DFT results

Calculations on the (110) surface of AuAgIn [I4mm] (10.1 Å film) with HSE06 (remark: doubtful) yield a WF of 4.44 eV.

Calculations on a neutral krypton interstitial defect (Kr_i) in AgCd2AlSe4 [I-42m, no. 121] (32-atom cell) with r2SCAN+rVV10 yield a theoretical largest energy gap near the Fermi level of 0.876 eV and a theoretical highest occupied to lowest unoccupied eigenvalue gap of 0.876 eV.

With r2SCAN, we obtain for a neutral titanium-on-zirconium antisite (TiZr) (8-fold site) in ordered Zr0.75Ti0.25O2 [I-42m, no. 121] (24-atom cell) a theoretical largest energy gap near the Fermi level of 2.771 eV and a theoretical highest occupied to lowest unoccupied eigenvalue gap of 2.771 eV.

Calculations on a substitutional tungsten impurity at the tantalum site (WTa) (site 2 of 4) in Ta2NbCN2 [Cm, no. 8] (1 in 12) with MS-B86bl (remark: doubtful: it includes the strain energy of another functional's geometry) yield a substitutional energy of 0.56 eV.

Calculations on an orthorhombic zinc tin nitride(100) slab [Pna2_1, no. 33] (8.8 Å film) with PBEsol yield a theoretical Eg (direct) of 0.231 eV.

Calculations on Cd substituting for Al in CaCu2AlS4 [I-42m] (1 in 4) with AM05 yield an electronic density of states near the Fermi level (within about 0.4 eV) of 0.362 states/eV per atom.

With SevenNet-0 (machine-learned potential), we obtain for a neutral sulfur self-interstitial (S_i) in La6As2SeS3 [C2/m, no. 12] (36-atom cell, from the pure elements) a defect formation enthalpy ΔHf of 0.49 eV.

Calculations on SrSn5Te6 [C2/m, no. 12] with PBEsol yield a polycrystalline transverse sound velocity of 2.017 km/s and a Debye temperature from elastic wave velocities of 209.8 K.

With r2SCAN, we obtain for a substitutional gallium impurity at the germanium site (GaGe) (next to 1 Ge, 3 Hf and 5 Mo) in Hf2Mo3Ge4 [P2_1/c, no. 14] (1 in 16) a length of lattice vector a of 6.824 Å, a b-axis lattice constant of 6.847 Å, a lattice constant c of 6.705 Å, an avg. dopant–NN distance (9 neighbors) of 2.689 Å and a per-atom volume change ΔV/V0 of -0.077 %.

With PBEsol, we obtain for the (100) surface of MgScZr [I4mm] (8.0 Å film) an electronic density of states near the Fermi level (within about 0.2 eV) of 1.105 states/eV per atom.

With r2SCAN, we obtain for the (10-10) surface of In3PAs2 [P-3m1] (6.8 Å film) a WF of 4.38 eV.

With HSE06, we obtain for a (001) film of NiGaO3 (about 9 Å thick ({0001} on the underlying hexagonal axes), with In for the outermost Ga) a magnetic moment per atom of 0.20 μ_B/atom.

With v2-sregTM, we obtain for a neutral nickel-on-copper antisite (NiCu) in ZrNiCu4 [F-43m, no. 216] (24-atom cell) an electronic density of states near the Fermi level (within about 0.4 eV) of 0.519 states/eV per atom.

Measurements on ZnMoO4 (P-1) find a volume of 14.27 Å³/atom (diffraction). With vdW-DF-C09, we obtain for zinc molybdate [C2/c, no. 15] a cell volume per atom of 11.6 Å^3/atom.

With PBEsol, we obtain for a thallium manganese chloride(010) slab [Pnma, no. 62] (3.8 Å film) an electron affinity χ of 3.85 eV.

With r2SCAN, we obtain for a Pt3B2(10-10) slab [R-3c, no. 167] (5.1 Å film) (remark: doubtful) an electronic density of states near the Fermi level (within about 0.2 eV) of 0.285 states/eV per atom.

Calculations on a TlCdCrCl6(11-20) slab [P312, no. 149] (13.0 Å film) with r2SCAN+rVV10 yield an electron affinity χ of 5.43 eV.

With PBEsol, we obtain for a TiPtAu(110) slab [P4/nmm, no. 129] (9.5 Å film) a WF of 4.81 eV.

Calculations on a Sc6Zr2Ag(10-10) slab [P-62m, no. 189] (7.3 Å film) with r2SCAN yield an E_surf of 1.56 J/m².

Calculations on a double perovskite Sr2CeIrO6(010) slab (11.7 Å film) with PBEsol yield a mean nearest-neighbor separation of 2.091 Å, a height difference between the highest and lowest nuclei in the film of 10.66 Å and a shortest interatomic distance of 1.858 Å.

Calculations on MgY3N [Pm-3m, no. 221] with AM05 yield an electronic density of states near the Fermi level (within about 0.4 eV) of 0.912 states/eV per atom.

With r2SCAN, we obtain for a Zr4CoNi(100) slab [I422, no. 97] (9.5 Å film) a WF of 2.73 eV.

Calculations on a neutral magnesium vacancy (VMg) in MgPt3 [I4/mmm, no. 139] (32-atom cell) with r2SCAN yield an avg. 1NN radial relaxation around the defect (+ outward, − inward) of -0.042 Å and a max. displacement of host atoms of 0.050 Å.

Calculations on a neutral barium vacancy (VBa) in BaPd2SnSb [P4/nmm, no. 129] (30-atom cell) with HISS yield an electronic density of states near the Fermi level (within about 0.4 eV) of 0.420 states/eV per atom.

Calculations on a neutral lithium interstitial defect (Li_i) in PbGe2Br6 [R-3m, no. 166] (36-atom cell) with r2SCANh (remark: doubtful: the cells may differ in a second way, such as a distortion that only some of them made, so their differences needn't come from the stated change) yield a theoretical largest energy gap near the Fermi level of 2.771 eV.

With LDA, we obtain for a substitutional bismuth impurity at the gold site (BiAu) in Mn2AuS4 [Fd-3m, no. 227] (1 in 4) (remark: doubtful: it includes the strain energy of another functional's geometry) a substitutional energy of 0.95 eV.

With r2SCAN+rVV10, we obtain for a neutral silver-on-selenium antisite (AgSe) in Ag3AsSe4 [P-43m, no. 215] (32-atom cell) an electronic density of states near the Fermi level (within about 0.4 eV) of 0.301 states/eV per atom.

With optPBE-vdW, we obtain for a FePd4(110) slab [I4/m, no. 87] (8.6 Å film) a magnetic moment per atom of 0.90 μ_B/atom.

Calculations on the (001) surface of MgMnF4 [C2/c] (5.5 Å film) with PBEsol yield an E_surf of 0.62 J/m².

With r2SCAN, we obtain for the (11-20) surface of MgZn2N2 [P-3m1] (6.6 Å film) an electron affinity χ of 3.57 eV.

As measured, Ti2GaC (P63/mmc) has a = 3.07, c = 13.52 Å (MAX phase). With r2SCAN, we obtain for Ti2GaC MAX phase [P6_3/mmc, no. 194] a length of lattice vector a of 3.068 Å and a lattice constant c of 13.36 Å.

Calculations on a MgZn3Se3Te(11-20) slab [R3m, no. 160] (4.1 Å film) with r2SCAN yield an electron affinity χ of 3.00 eV.